DFT results

rock-salt MgS [Fm-3m]
functional: DFT (LDA)
remark: without LO-TO splitting
highest optical phonon frequency at Γ: 254 cm⁻¹
observed: highest zone-centre phonon 240 cm⁻¹ (infrared spectroscopy)